Calculated properties

B1 sodium iodide, silver-on-sodium substitution, 1 out of 16 / HSE06@PBE / calculated largest energy gap near the Fermi level: 4.041 eV / calculated HOMO-LUMO gap: 4.041 eV; vs lab value: undoped NaI (Fm-3m): optical gap 5.6 eV (lowest absorption peak)
W4S5Se3 (P3m1, no. 156), neutral selenium monovacancy (site 2 of 3), 36 atoms/cell / GFN1-xTB (tight binding) / calculated largest energy gap near the Fermi level: 0.506 eV / calculated HOMO-LUMO gap: 0.122 eV